Calculated properties

RuAs4 (C2221) was studied in LDA, where its bulk modulus B0 equals 130 GPa.
gahnite (zinc aluminate) (+1% uniaxial strain along [110]) was studied in HSE06, where its computed energy gap equals 5.87 eV.
roquesite (copper indium disulfide) (+2% uniaxial strain along [100]) was studied in PBEsol, where its atomic volume equals 20.9 Å³/atom. Experimentally, unstrained CuInS2 (I-42d) has a volume of 21.22 Å³/atom (diffraction).
InAl2Ga2Sb5 (Cc) was studied in PET-OMat-S (machine-learned potential), where its atomic volume equals 31.3 Å³/atom.
Ge3Si3N8 (R3) (+1.5% uniaxial strain along [0001]) was studied in HSE06, where its atomic volume equals 10.4 Å³/atom.
Within PBEsol, Nb3VO8F4 (Pmm2) is found to have an E_form of -2.75 eV/atom.
MoMnIrGe (F-43m) was studied in LDA, where its lowest zone-centre optic mode frequency (negative when imaginary) equals 176.2 cm⁻¹.
CaZnO2 (Pmmn) (+1.2% biaxial strain in the (001) plane) was studied in PBEsol, where its atomic volume equals 11.8 Å³/atom.
Within HSE06, Li2MoF6 (lithium hexafluoromolybdate(IV)) (P312) (-1% biaxial strain in the (0001) plane) is found to have a computed energy gap of 2.19 eV.
Within r2SCAN+rVV10, C14H12N2O4 (P-1) (+1.6% biaxial strain in the (001) plane) (remark: doubtful: the cell may not be fully relaxed) is found to have a reciprocal of the direction-averaged inverse hole effective mass of 3.759 mₑ.
Within r2SCAN+SOC, Zr4PbC2Se (P-6m2) is found to have an average DOS within approximately ±0.2 eV of the Fermi level of 0.334 states/eV per atom.
Within r2SCAN, NiRuAl3 (Cmmm) is found to have an average DOS within approximately ±0.4 eV of the Fermi level of 0.438 states/eV per atom.
Nb3Te2 (I4/mmm) was studied in rev-vdW-DF2, where its average DOS within approximately ±0.2 eV of the Fermi level equals 0.498 states/eV per atom, its shear modulus (VRH average) equals 32.76 GPa, its Young's modulus E in the Hill approximation equals 83.97 GPa, its elastic constant C11 equals 202.6 GPa, its elastic constant C12 equals 66.70 GPa and its elastic constant C13 equals 22.22 GPa.
Within mTASK, InAl5NAs5 (Pmm2) is found to have a computed energy gap of 1.75 eV.
Within r2SCAN-L, SbBSe (R-3m) (+4.5% biaxial strain in the (0001) plane, other dimensions held) is found to have an average DOS within approximately ±0.2 eV of the Fermi level of 0.149 states/eV per atom.
Within EAM (force field), Co6PtPd (P4/mmm) is found to have an atomic volume of 12.1 Å³/atom.